Simulation summary

* hexagonal PaPtP (P-6m2): DFT (PBEsol) mean atomic volume 18.4 Å³/atom
* Cs2ThCl6 (Fm-3m): r²SCAN+rVV10 mean atomic volume 33.3 Å³/atom; vs measured: Cs2ThCl6 (P-3m1): volume 33.68 Å³/atom (diffraction)